Simulation summary

RbCrGeS₃ (P2₁/m); DFT-HSE06; calculated minimum direct energy gap: 1.56 eV
W₃(PO₄)₂(P₂O₇)₃ (P3̄c1); r2SCAN+rVV10; calculated minimum direct energy gap: 1.99 eV; calculated band gap with SOC: 1.87 eV
VSi2O6 (C2/c); DFT-HSE06; calculated minimum direct energy gap: 2.65 eV
K₂CaCeTe₄ (P2/m); r2SCAN+rVV10; calculated minimum direct energy gap: 0.63 eV; calculated band gap with SOC: 0.42 eV
cadmium(II) telluride (R3̄m); r2SCAN+rVV10; calculated minimum direct energy gap: 1.36 eV; calculated band gap with SOC: 1.09 eV [experimental value: CdTe (cubic, F-43m): band gap 1.45 eV; CdTe (β, F-43m): band gap 1.44 eV (300 K)]
K₂PuAs₂O₆ (C2/m); DFT-HSE06; calculated minimum direct energy gap: 2.97 eV
iron(II) chromite (Cmcm); DFT-HSE06; calculated minimum direct energy gap: 3.00 eV [experimental value: FeCr2O4 (Fddd): band gap 2.5 eV (single crystal, 10 K, optical conductivity onset from reflectivity)]
Ag₂SnTe₂Se (Cmc2₁); DFT-HSE06; calculated minimum direct energy gap: 0.54 eV; calculated band gap with SOC: 0.37 eV; calculated minimum direct band gap with spin-orbit coupling: 0.37 eV
C₂₁H₂₃NO₅S (P1); DFT-HSE06; calculated minimum direct energy gap: 4.08 eV; calculated band gap with SOC: 4.06 eV
NaSbSeS (R3m); DFT-HSE06; calculated minimum direct energy gap: 1.63 eV; calculated band gap with SOC: 1.26 eV; calculated minimum direct band gap with spin-orbit coupling: 1.54 eV
Rb₂RuCl₂F₄ (C2/m); r2SCAN+rVV10; calculated minimum direct energy gap: 0.65 eV
Ca₄MnN₄ (Pnma); DFT-HSE06; calculated minimum direct energy gap: 2.01 eV
Ga4Se3S (P63mc); r2SCAN+rVV10; calculated minimum direct energy gap: 1.54 eV
C10H20I2Si2 (P-1); DFT-HSE06; calculated minimum direct energy gap: 3.42 eV; calculated band gap with SOC: 3.36 eV; calculated minimum direct band gap with spin-orbit coupling: 3.36 eV
C11H11FN2OS (P-1); DFT-HSE06; calculated minimum direct energy gap: 4.18 eV; calculated band gap with SOC: 4.13 eV
CsRbSiTe₂S (C2/m); DFT-HSE06; calculated minimum direct energy gap: 2.79 eV; calculated band gap with SOC: 2.66 eV; calculated minimum direct band gap with spin-orbit coupling: 2.66 eV
CsLiRuF₆ (P312); DFT-HSE06; calculated minimum direct energy gap: 2.57 eV
Tl2ScNpS4 (P2/m); DFT-HSE06; calculated minimum direct energy gap: 1.38 eV
boric oxide (R3̄c); r2SCAN+rVV10; calculated minimum direct energy gap: 5.80 eV
ZrW2O8 (P213); DFT-HSE06; calculated minimum direct energy gap: 5.27 eV; calculated band gap with SOC: 5.16 eV [experimental value: band gap 4.0 eV (powder), optical gap 4.0 eV (at an unstated temperature)]
Rb2FeGeF6 (Immm); DFT-HSE06; calculated minimum direct energy gap: 4.03 eV
Ba₂AlUO₆ (Fm3̄m); DFT-HSE06; calculated minimum direct energy gap: 4.18 eV
ferric bromide (R3̄); DFT-HSE06; calculated minimum direct energy gap: 2.36 eV
magnesium germanium diphosphide (P4̄m2); DFT-HSE06; calculated minimum direct energy gap: 1.05 eV; calculated band gap with SOC: 1.02 eV [experimental value: MgGeP2 (sphalerite, F-43m): band gap 2.0 eV]
BaBiO(AsO₄) (P1̄); DFT-HSE06; calculated minimum direct energy gap: 4.75 eV; calculated band gap with SOC: 4.41 eV; calculated minimum direct band gap with spin-orbit coupling: 4.41 eV
Tl₃TmY₂Te₆ (C2/m); DFT-HSE06 (remark: 4f levels left out); calculated minimum direct energy gap: 1.59 eV; calculated band gap with SOC: 0.87 eV; calculated minimum direct band gap with spin-orbit coupling: 1.36 eV
RbBiAuCl6 (C2); DFT-HSE06; calculated minimum direct energy gap: 1.83 eV; calculated band gap with SOC: 1.70 eV
FrSbBrF₃ (P1̄); DFT-HSE06; calculated minimum direct energy gap: 4.98 eV; calculated band gap with SOC: 4.77 eV; calculated minimum direct band gap with spin-orbit coupling: 4.89 eV
RbMgVO₄ (F4̄3m); DFT-HSE06; calculated minimum direct energy gap: 5.52 eV; calculated band gap with SOC: 5.29 eV
TiTa₂O₆ (P4₂/mnm); DFT-HSE06; calculated minimum direct energy gap: 0.94 eV; calculated band gap with SOC: 0.94 eV
NaGa2PaCl8 (P2/m); DFT-HSE06; calculated minimum direct energy gap: 1.85 eV; calculated band gap with SOC: 1.67 eV; calculated minimum direct band gap with spin-orbit coupling: 1.67 eV
CaAlCmO₄ (I4mm); DFT-HSE06; calculated minimum direct energy gap: 4.80 eV; calculated band gap with SOC: 4.39 eV